## α-WB, (001) in-plane biaxial strain of -1.6%
MACE-MPA-0 (machine-learned potential) results
volume: 10.3 Å³ per atom
measured: unstrained WB (I41/amd): volume 10.27 Å³/atom (diffraction)

## Hg2TeS (P-4m2)
PBEsol results
remark: doubtful: it includes the strain energy of another functional's geometry
energy of formation: -0.15 eV per atom

## rutile-type CaBr2, uniaxial strain ε = -2% along [110]
PBEsol results
mean electron mass: 0.69 electron masses

## high-temperature clinoenstatite (MgSiO3) (C2/c), uniaxial strain ε = -1% along [010]
rigid-ion Morse (force field) results
volume: 11.0 Å³ per atom
measured: unstrained MgSiO3 (Pbca): volume 10.42 Å³/atom (diffraction)

## trigonal TiTa5Al2C4 (P3m1)
LDA results
lattice constant a: 3.073 Å
lattice constant c: 18.79 Å
density: 11.40 g/cm³
mean distance to the nearest neighbour: 2.259 Å
shortest distance from Ti to its first shell of neighbours: 2.078 Å
longest distance from Ti to its first shell of neighbours: 2.078 Å

## Li2SnF6 (P-31m)
PBE results
bulk modulus: 55 GPa

## 3C-SiC
PBEsol results
energy relative to the P3m1 structure: 0.64 meV/atom

## Sr3Hf2NbO9 (P4/mmm)
PBEsol results
energy of formation: -3.29 eV per atom

## beta-Si3N4 (P63/m), pressurized to 5 GPa
HSE06@PBE results
computed band gap: 5.87 eV
measured: Si3N4 (cubic spinel, Fd-3m) at ambient pressure: band gap 4.8 eV (powder, soft X-ray absorption and emission spectroscopy)

## La2ZnTi3O10 (I-4m2), at 8 GPa
PBE results
volume: 11.9 Å³ per atom

## InGa3N3As (Amm2)
MACE-MPA-0 (machine-learned potential) results
remark: without LO-TO splitting
top optical phonon: 500 cm⁻¹

## trigonal Li4Ga4SSe7 (P3m1)
r²SCAN+D3(BJ) results
density: 4.073 g/cm³
mean distance to the nearest neighbour: 2.418 Å
lattice constant a: 3.999 Å
lattice constant c: 26.24 Å
mean distance from the Li site to its 4 nearest neighbours: 2.445 Å

## AlN, (0001) in-plane biaxial strain of -1%
MEAM (force field) results
remark: without LO-TO splitting
top optical phonon: 823 cm⁻¹
measured: AlN (F-43m): highest zone-centre phonon 646 cm⁻¹ (film, infrared spectroscopic ellipsometry)

## orthorhombic MgCdZn2O4 (Amm2), uniaxial strain ε = -1.6% along [010]
HSE06@PBE results
computed smallest direct gap: 2.292 eV

## rhombohedral Na3AuO2 (R-3c)
MACE-MPA-0+D3(BJ) (machine-learned potential) results
volume: 15.6 Å³ per atom
measured: Na3AuO2 (P42/mnm): volume 17.97 Å³/atom (diffraction)

## rhombohedral ScBi2AlO6 (R3)
SevenNet-l3i5 (machine-learned potential) results
elastic constant C44: 49.10 GPa
Poisson's ratio (Hill average): 0.281
longitudinal speed of sound in a polycrystal: 4.855 km/s
transverse speed of sound in a polycrystal: 2.679 km/s
elastic Debye temperature: 381.4 K